When unstrained AlAs (zincblende, F-43m) is measured, the band gap is 2.13 eV (300 K, indirect). At the PBE0 level, zinc-blende AlAs (+4.5% uniaxial strain along [001]) shows a calculated energy gap of 2.6 eV. As measured, OZn (phase not stated) has a band gap of 3.2 eV (near room temperature). According to DFT (PBEsol), rock-salt OZn [No. 225] has a calculated energy gap of 0.9 eV. In experiments on ClNZr (R-3m) at ambient pressure, the band gap is 2.5 eV. According to PBE+D2, ClNZr [No. 166] (at 4.5 GPa) has a calculated energy gap of 1.7 eV. At the HSE06@PBE level, BeSO4 [I-4] (+2% biaxial strain in the (001) plane, other dimensions held) shows a calculated energy gap of 8.9 eV. In the lab, unstrained In (I4/mmm) shows a band gap of 0 eV (a metal, no gap). According to DFT (PBEsol), body-centered tetragonal In (+1% biaxial strain in the (001) plane) has a calculated energy gap of 0.0 eV. According to DFT (PBEsol), C₂HfSi [No. 115] (-3% uniaxial strain along [100], other dimensions held) has a calculated energy gap of 0.0 eV. In the lab, unstrained Al3Zr (tetragonal, I4/mmm) shows a band gap of 0 eV (a metal, no gap). According to DFT (PBE), Al₃Zr [No. 221] (on the lattice of ZrIr3) has a calculated energy gap of 0.0 eV. Experimentally, AgLaSb2 (P4/nmm) at ambient pressure has a band gap of 0 eV (a metal, no gap). At the DFT (PBEsol) level, AgLaSb₂ [No. 129] (at 2 GPa) shows a calculated energy gap of 0.0 eV. According to r2SCAN meta-GGA, Si2GeSn [P-4m2] (-1.5% biaxial strain in the (001) plane, other dimensions held) has a calculated energy gap of 0.5 eV. According to HSE06 hybrid DFT, antiperovskite Ca₃NSb has a calculated energy gap of 1.1 eV. Experimentally, MgO2Zn (alloy, P63mc) has a band gap of 4.5 eV (film). At the DFT (PBEsol) level, MgO₂Zn [No. 123] shows a calculated energy gap of 1.6 eV. As measured, unstrained C2Y (I4/mmm) has a band gap of 0 eV (a metal, no gap). According to DFT (PBEsol), alpha-C₂Y (-2% uniaxial strain along [001]) has a calculated energy gap of 0.0 eV. At the DFT (PBE) level, antiperovskite BrK₃O (on the lattice of K3AuO) shows a calculated energy gap of 0.9 eV. Measurements on unstrained MgO (Fm-3m) find a band gap of 7.7 eV (approximate). According to HSE06@PBE, periclase (MgO) (+1.2% biaxial strain in the (001) plane) has a calculated energy gap of 6.3 eV. At the HSE06 hybrid DFT level, B₂NP [No. 156] shows a calculated energy gap of 1.1 eV. At the PBE0@PBE level, As₂CSr [No. 166] shows a calculated energy gap of 1.9 eV. At the PBE0@PBE level, Be₄STe₃ [No. 215] shows a calculated energy gap of 3.2 eV. According to revPBE+D3(BJ), Ca₂OS [No. 123] has a calculated energy gap of 2.3 eV. According to HSE06 hybrid DFT, RbO3Cl [R3m] has a calculated energy gap of 6.9 eV. According to DFT (PBEsol), Ba2ZnWO6 [Fm-3m] (at 8 GPa) has a calculated energy gap of 2.8 eV. According to DFT (PBE), In₂Ni₃Pd [No. 187] has a calculated energy gap of 0.0 eV. As measured, BaCu2S2 (phase not stated) has a band gap of 2.3 eV. At the PBE0 level, BaCu2S2 [I4/mmm] shows a calculated energy gap of 2.1 eV. At the r2SCAN meta-GGA level, AlCu₃ [No. 47] (on the lattice of NiCu3) shows a calculated energy gap of 0.0 eV. At the r2SCAN meta-GGA level, AlBSb₂ [No. 115] (remark: doubtful: the gap is so narrow that the bands may be crossed or inverted) shows a calculated energy gap of 0.1 eV. According to DFT (PBEsol), Ag₂AuSn [No. 156] has a calculated energy gap of 0.0 eV. Experiment gives N4Si3 (amorphous) a band gap of 5.0 eV (stoichiometric). At the DFT (PBEsol) level, beta-N₄Si₃ (started as P63/m) shows a calculated energy gap of 4.2 eV. In the lab, Al0.5In0.5N (alloy, wurtzite, P63mc) shows an optical gap of 2.56 eV (film, sputtered on sapphire, degenerate n-type 10^20-10^21 cm-3, Burstein-Moss shifted). At the HSE06@PBE level, InAlN2 [P3m1] (-0.8% biaxial strain in the (0001) plane) shows a calculated energy gap of 2.0 eV. Measurements on NaS2Y (R-3m) find a band gap of 4.01 eV (doped, band edge in photoluminescence excitation). According to HSE06@PBE, NaS₂Y [No. 166] has a calculated energy gap of 3.3 eV. As measured, HfNiSn (F-43m) has a band gap of 0.22 eV (half-Heusler, approximate, undoped). At the r2SCAN meta-GGA level, half-Heusler HfNiSn shows a calculated energy gap of 0.5 eV. In experiments on MgO3Si (enstatite, Pbca), the band gap is 8.8 eV (300 K, normal-incidence specular reflectance). At the HSE06@PBE level, MgO₃Si [No. 167] shows a calculated energy gap of 5.6 eV. Experiment gives LiBr (Fm-3m) an optical gap of 7.2 eV (lowest absorption peak). At the GW (G₀W₀@PBEsol) level, rock-salt LiBr [Fm-3m] shows a calculated energy gap of 7.4 eV. At the r2SCAN meta-GGA level, TiIrAl [I4mm] shows a calculated energy gap of 0.0 eV.